Calculated properties

rhombohedral BFO (space group R3c), under biaxial strain of -2% in the (10-10) plane; DSH; magnetic moment per atom: 0.00 μ_B/atom [measured: BiFeO3 (perovskite): saturation moment per atom = 0.01 μB (in a saturating field, 5 K, weak ferromagnetism of canted antiferromagnet, epitaxial film, SQUID magnetometry)]
InCrO2 (space group R-3m), under biaxial strain of +1% in the (11-20) plane; HLE17; magnetic moment per atom: 0.76 μ_B/atom
MnRh2Al3 (space group P4/mmm), under biaxial strain of +1% in the (110) plane; DFT (LDA); magnetic moment per atom: 0.36 μ_B/atom
CoBi2O6 (space group P-31m), +1.6% uniaxial strain parallel to [0001]; r2SCAN+rVV10; magnetic moment per atom: 0.34 μ_B/atom
NdTeF (space group Cmme); PBEsol+U; magnetic moment per atom: 0.00 μ_B/atom
LaCo5Al2 (space group I4/mmm); PBEsol+SOC; magnetic moment per atom: 0.31 μ_B/atom
beta-erbium dihydride (space group Fm-3m), under biaxial strain of +2% in the (110) plane; PBEsol+SOC; magnetic moment per atom: 0.79 μ_B/atom
Nd3PbN (space group Pm-3m); LDA+U; magnetic moment per atom: 1.91 μ_B/atom
FePt2Rh (space group I-4m2), at 4 GPa; WC; magnetic moment per atom: 0.88 μ_B/atom
MnCoIrSn (space group Pmmm); PBEsol+SOC; magnetic moment per atom: 1.14 μ_B/atom
TiCo2Si (space group Fm-3m); hybrid DFT (HSE06); magnetic moment per atom: 0.50 μ_B/atom [measured: saturation moment per atom = 0.49 μB (L2_1 Heusler, 5 K, SQUID magnetometry)]
CaMn2As2 (space group P21/m); DFT (r2SCAN); magnetic moment per atom: 1.69 μ_B/atom